{"formula": "TaSbO5", "sg": "I4mm", "xc": "GGA-PBEsol", "volume [Å³ per atom]": 19}
{"formula": "AgAl", "sg": "R-3m", "case": "CuPt-type starting geometry", "xc": "GGA-PBE", "remark": "doubtful", "mean Fermi velocity [10⁵ m/s]": 9.565}
{"formula": "Cs3Mn2F9", "sg": "P63/mmc", "xc": "PBE+U", "lattice constant a [Å]": 6.421, "lattice constant c [Å]": 15.56}
{"formula": "BaSnHf2O6", "sg": "Pmm2", "xc": "GGA-PBEsol", "lowest optical phonon at the zone centre (negative if imaginary) [cm⁻¹]": 31.43, "mean electronic relative permittivity": 5.301, "long-wavelength refractive index (mean over directions)": 2.302}
{"formula": "W2Mo3", "sg": "C2/m", "case": "under uniaxial strain of -1% in the [001] direction", "xc": "PET-OMAD-S (machine-learned potential)", "energy relative to the unstrained cell [meV/atom]": 1.205, "uniaxial stress, positive in tension [GPa]": -2.604}
{"formula": "MoReS2Se2", "sg": "P-6m2", "xc": "PBE+D3(BJ)", "density of states within about 0.2 eV of the Fermi level [states/eV per atom]": 0.454, "spin polarisation near the Fermi level [%]": 13.67, "largest spin moment on one atom [μB]": 0.409}
{"formula": "K2SiBrI5", "sg": "I4mm", "xc": "MACE-MPA-0 (machine-learned potential)", "remark": "without LO-TO splitting", "highest zone-center phonon frequency [cm⁻¹]": 271}
{"formula": "Ru3Ir2Co", "sg": "P-3m1", "xc": "GGA-PBEsol", "formation energy [eV per atom]": 0.1}
{"formula": "MgAg2", "sg": "P63/mmc", "xc": "GGA-PBEsol", "remark": "doubtful: the k-mesh, or the interpolation on it, may be too coarse", "density of states within about 0.4 eV of the Fermi level [states/eV per atom]": 0.375}
{"formula": "hafnium nitride (HfN)", "sg": "P63/mmc", "case": "initial space group P63/mmc", "xc": "GGA-PBEsol", "volume [Å³ per atom]": 11, "lab value": "HfN (Fm-3m): volume 11.53 Å³/atom (diffraction)"}
{"formula": "Sn2SSe", "sg": "Amm2", "xc": "LDA (VWN)", "remark": "doubtful", "calculated band gap [eV]": 0.4}
{"formula": "MnP-type platinum silicide", "case": "under uniaxial strain of +1% in the [001] direction", "xc": "revPBE", "calculated band gap [eV]": 0.0, "lab value": "unstrained PtSi (B31, Pnma): band gap 0 eV (a metal, no gap)"}
{"formula": "Mg2GeSiN4", "sg": "Pc", "case": "pressurized to 2.5 GPa", "xc": "r²SCAN", "lowest optical phonon at the zone centre (negative if imaginary) [cm⁻¹]": 176.3, "mean electronic relative permittivity": 4.319, "long-wavelength refractive index (mean over directions)": 2.078}
{"formula": "MoN", "sg": "P63/mmc", "case": "+3.6% shear strain between [1-100] and [0001]", "xc": "vdW-DF2", "calculated band gap [eV]": 0.0, "lab value": "unstrained MoN (hexagonal, ordered, P63mc): band gap 0 eV (a metal, no gap)"}
{"formula": "Cd3Zn3S5Se", "sg": "P3m1", "xc": "PET-OMat-S (machine-learned potential)", "formation energy [eV per atom]": -0.7}
{"formula": "Sn2GeSiO8", "sg": "Cmmm", "case": "under uniaxial strain of -3% in the [010] direction", "xc": "rigid-ion Morse (force field)", "volume [Å³ per atom]": 10}